Computed values

LDA gives CrReO<sub>6</sub> (space group P4/mmm) a density of states within about 0.2 eV of the Fermi level of 0.290 states/eV per atom.
SevenNet-0+D3(BJ) (machine-learned potential) gives CdPbCl<sub>6</sub> (space group R-3) a bulk modulus of 27 GPa.
PBEsol predicts that Sr2CoGe (space group R3m) (on the lattice of Sr2IrGe) (remark: doubtful: differences from other cells or methods may come from unequal k-meshes, smearings or other settings) has a bulk modulus of 18 GPa.
vdW-DF3-opt2 predicts that GaBP<sub>2</sub> (space group R3m) has an electron effective mass of 0.37 electron masses.
r2SCAN predicts that HfSe (space group P6<sub>3</sub>/mmc) has a volume of 19 Å³ per atom.
r2SCAN gives Ni<sub>5</sub>Ag<sub>3</sub>In<sub>4</sub> (space group P3m1) a computed band gap of 0.0 eV.
TM gives Nb (space group Fd-3m) a density of states within about 0.2 eV of the Fermi level of 1.015 states/eV per atom and an energy relative to the bcc structure of 164.2 meV/atom.
HSE06 gives UAuSb<sub>2</sub> (space group P4/nmm) (remark: not the ground state) a magnetic moment of 0.7 μB per atom. Experiment gives UAuSb2 (P4/nmm) a saturation moment per atom of 0.2 μB (1.9 K, spontaneous magnetization).
PBEsol0 predicts that LaHfSbO<sub>6</sub> (space group P312) has a computed band gap of 5.8 eV.
PBEsol+DMFT predicts that MnPdSeS3 (space group Cm) (+1.6% uniaxial strain along [010], other dimensions held) has a computed band gap of 0.0 eV.
LDA predicts that C<sub>6</sub>F<sub>8</sub>O<sub>4</sub> (space group P-1) (-3% uniaxial strain along [100]) has a computed smallest direct gap of 3.013 eV.
HSE06 predicts that KTaO3 (space group Pm-3m) (-1% biaxial strain in the (110) plane) (remark: doubtful) has a hole mass (harmonic mean over directions) of 1.412 m_e.
HSE06 gives Sn3HfO8 (space group C222) (on the lattice of Sn3GeO8) a computed band gap of 4.9 eV.
rev-vdW-DF2 predicts that alpha-germanium selenide (+1.5% uniaxial strain along [010], other dimensions held) has a hole mass (harmonic mean over directions) of 0.366 m_e, an energy relative to the unstrained cell of 1.292 meV/atom and a uniaxial stress, positive in tension of 1.247 GPa.
r²SCAN+rVV10 gives a nanosheet of ordered GeS<sub>1.5</sub>Te<sub>0.5</sub> (-0.8% biaxial strain in its plane) a density of states within about 0.2 eV of the Fermi level of 0.216 states/eV per atom.
revTPSS gives BaHSeBr (space group P63mc) a volume of 31 Å³ per atom.
r²SCAN+D3(BJ) gives niobium disulfide (NbS<sub>2</sub>) (space group R-3m) (-1% uniaxial strain along [11-20]) a volume of 20 Å³ per atom.
HSE06+D3 gives ordered BCl<sub>1.5</sub>I<sub>1.5</sub> (space group P-6) (at 1.5 GPa) a volume of 31 Å³ per atom.
PBEsol predicts that ordered Al<sub>0.5</sub>Ga<sub>0.5</sub>N (space group P3m1) (at 3 GPa) has a volume of 11 Å³ per atom.
PET-MAD-S 1.6 (machine-learned potential) gives CdZnSeTe (space group R3m) a volume of 29 Å³ per atom.
r2SCAN predicts that Ga<sub>5</sub>N<sub>2</sub>PAs<sub>2</sub> (space group R3m) has a volume of 17 Å³ per atom.
PBEsol+SOC predicts that FePb4 (space group P4/mcc) has a largest spin moment on one atom of 2.132 μB and a largest orbital moment on one atom, in size of 0.279 μB.
BLYP predicts that UWB<sub>4</sub> (space group Cmmm) (+3% biaxial strain in the (001) plane) (remark: doubtful) has a magnetic moment of 0.1 μB per atom.
MACE-MPA-0 (machine-learned potential) predicts that Ru<sub>3</sub>RhPt<sub>2</sub> (space group P3m1) has a formation energy of 0.0 eV per atom.
r²SCAN+rVV10 predicts that SiMnSe<sub>4</sub> (space group C2/m) (+1% biaxial strain in the (100) plane) has a volume of 22 Å³ per atom.
PBEsol gives AgSc<sub>4</sub>AlSe<sub>8</sub> (space group P-42m) (-2.4% uniaxial strain along [100]) a volume of 27 Å³ per atom.
OFR2 gives Ba<sub>2</sub>SnBi<sub>2</sub> (space group Immm) (remark: doubtful: it includes the strain energy of another functional's geometry) a formation energy of -0.8 eV per atom.
PBEsol predicts that TiIrO4 (space group Pmmm) has a bulk modulus of 265 GPa.
PBEsol+DMFT gives NbFeBC (space group P4/nmm) a computed band gap of 0.0 eV.
HSE06 predicts that Mg<sub>2</sub>ZnAl<sub>2</sub> (space group P2/m) has a computed band gap of 0.0 eV.
LDA predicts that Sc3TiO (space group Pm-3m) (on the lattice of Sc3SnO) has a density of states within about 0.2 eV of the Fermi level of 1.567 states/eV per atom and a spin polarisation near the Fermi level of -3.86 %.
PET-OMat-S (machine-learned potential) gives CaFeOTe (space group P2<sub>1</sub>/m) (-1% biaxial strain in the (001) plane) a volume of 21 Å³ per atom.